V (Pm-3n, cubic) by hybrid DFT (HSE06) => density of states within about 0.2 eV of the Fermi energy 0.494 states/eV per atom
HfSe (hafnium selenide) (P-6m2, hexagonal) by SevenNet-l3i5 (machine-learned potential) => mean atomic volume 19.6 Å³/atom
Hf2ZrZn3Al6 intermetallic (C2/m, monoclinic) by rev-vdW-DF2 => mean atomic volume 16.6 Å³/atom
Pb5SnTe6 (lead tin telluride) (C2/m, monoclinic) by DFT (PBEsol) => speed of sound (shear waves, polycrystal) 1.858 km/s, θD^el 191.2 K
NbTiSi4 (niobium titanium silicide) (C2/m, monoclinic) by HISS => computed E_gap 0.00 eV
MnPb4 intermetallic (Im-3m, cubic) by DFT (r2SCAN) => computed E_gap 0.00 eV
Ba2CuAl intermetallic (R3m, rhombohedral) by DFT (r2SCAN) (remark: doubtful) => electron-phonon resistivity at 300 K 97.7 micro-ohm cm
ScAu4In (Cmmm) by PET-OMat-S (machine-learned potential) => Voigt–Reuss–Hill shear modulus 32.13 GPa, VRH Young's modulus 87.80 GPa, Poisson's ratio (Voigt–Reuss–Hill average) 0.366, longitudinal wave velocity of the polycrystalline aggregate 3.319 km/s, speed of sound (shear waves, polycrystal) 1.523 km/s, θD^el 191.7 K
MgNbGa2 intermetallic (P4/mmm, tetragonal), lattice fixed to that of MgZrGa2 by PBEsol+DMFT => largest lasting magnetic moment of any d shell in the paramagnetic regime 0.192 μ_B, largest instantaneous d-electron local moment 1.745 μ_B, mass enhancement m*/m 1.115
NaCeS2 (sodium cerium sulfide) (R-3m, rhombohedral) by DFT-LDA => largest local spin magnetic moment μ_spin 0.818 μ_B
Ca2PdAl3 (R-3m) by DFT (r2SCAN) => density of states within about 0.2 eV of the Fermi energy 0.448 states/eV per atom, Drude plasma energy ħω_p averaged over directions 5.041 eV, ħω_p,ab 5.197 eV, unscreened plasma frequency along c 4.713 eV, product of resistivity and electron mean free path, averaged over directions 13.79 10⁻¹⁶ Ω m², ρλ figure of merit for basal-plane transport 13.29 10⁻¹⁶ Ω m²
ordered Hf0.5Zr0.25Ti0.25N (P-6m2, hexagonal) by TM => mean atomic volume 11.2 Å³/atom
CsYSe2 (P-3m1) by DFT-LDA => conduction-band effective mass 0.43 m_0
MnIr intermetallic (Pmma, orthorhombic) by optPBE-vdW => net magnetization 0.00 μB/atom
gamma′-GaSe (R-3m, rhombohedral) by HSE06+D3 => mean atomic volume 25.1 Å³/atom; vs experiment: GaSe (P63/mmc): volume = 24.13 Å³/atom (diffraction)
AuCuCoSn intermetallic (P3m1, trigonal), at 5 gigapascals by hybrid DFT (HSE06) => mean atomic volume 16.4 Å³/atom
W8Al3C (tungsten aluminum carbide) (P422, tetragonal) by DFT (r2SCAN) => mean atomic volume 14.4 Å³/atom
AgKRb4Te2H2 (I4/mmm, tetragonal) by BLYP => hole effective mass (harmonic mean over directions) 0.603 m_0, Voigt–Reuss–Hill shear modulus 8.71 GPa, VRH Young's modulus 21.42 GPa, maximum phonon frequency at Γ (simulation cell) 1250 cm^-1, Poisson's ratio (Voigt–Reuss–Hill average) 0.230, longitudinal wave velocity of the polycrystalline aggregate 2.647 km/s
ScZrNiZn intermetallic (P4mm, tetragonal) by WC => density of states within about 0.4 eV of the Fermi energy 0.890 states/eV per atom
SrAlGaPo4 (I222) by HISS => conduction-band effective mass 0.22 m_0
MoTaSiC3 (P3m1, trigonal) by PET-OMat-S (machine-learned potential) (remark: without LO-TO splitting) => highest-frequency Γ mode without LO–TO splitting 709 cm^-1
AgCuIn2Se4 (silver copper indium selenide) (I-4, tetragonal) by DFT-LDA => mean atomic volume 25.1 Å³/atom
HfPt3 intermetallic (Pm-3m, cubic), lattice fixed to that of VPt3 by DFT (PBEsol) => softest optical mode frequency at q = 0 (negative if unstable) 146.9 cm^-1
Cu2GeCl6 (R-3) by PET-OMat-S+D3(BJ) (machine-learned potential) => ΔEf -0.85 eV/atom
KInO2 (potassium indium oxide) (Pna21, orthorhombic) by DFT (PBEsol) => softest optical mode frequency at q = 0 (negative if unstable) 72.78 cm^-1, orientationally averaged electronic relative permittivity εr,∞ 3.696, static refractive index n(0) averaged over directions 1.922
CuNb2Sb3 (copper niobium antimonide) (P-4m2, tetragonal), uniaxially strained by +1.5% along [001] by DFT (r2SCAN) => softest optical mode frequency at q = 0 (negative if unstable) 89.06 cm^-1
BeO2 (beryllium oxide) (Pa-3, cubic) by DFT-LDA => computed E_gap 4.21 eV
Al3PAs2 (P3m1, trigonal), uniaxially strained by -1% along [1-100] by DFT (r2SCAN) => length of lattice vector a 3.939 Å, unit-cell parameter c 9.729 Å, theoretical density 3.304 g/cm3, average nearest-neighbour interatomic distance 2.405 Å, minimum first-shell distance around As 2.430 Å, d_max from As to its first coordination shell 2.456 Å
2H-VTe2 (P63/mmc, hexagonal) by DFT-LDA => mean atomic volume 23.7 Å³/atom; vs experiment: VTe2 (C2/m): volume = 24.47 Å³/atom (diffraction)
ordered In0.875Al0.125Sb (R3m, rhombohedral) by PET-MAD-S 1.6+D3(BJ) (machine-learned potential) => softest optical mode frequency at q = 0 (negative if unstable) 18.63 cm^-1, κl,avg (300 K) 11.24 W m⁻¹ K⁻¹, phonon thermal conductivity κph in the plane normal to c at room temperature 12.17 W m⁻¹ K⁻¹, lattice thermal conductivity in the c direction at room temperature 9.371 W m⁻¹ K⁻¹, κl,avg (300 K, no isotope scattering) 11.30 W m⁻¹ K⁻¹
ZrNbFe2 intermetallic (P4/mmm, tetragonal) by PET-OMat-S (machine-learned potential) => mean atomic volume 15.3 Å³/atom
In4GaP2Sb3 (R3m), +1% biaxial strain in the (0001) plane by DFT (PBEsol) => computed E_gap 0.00 eV